With revTPSS, we obtain for rhombohedral manganese bismuth telluride [R-3m] a volume of 31.7 Å3/atom. Experimentally, it has a volume of 31.69 Å³/atom (diffraction).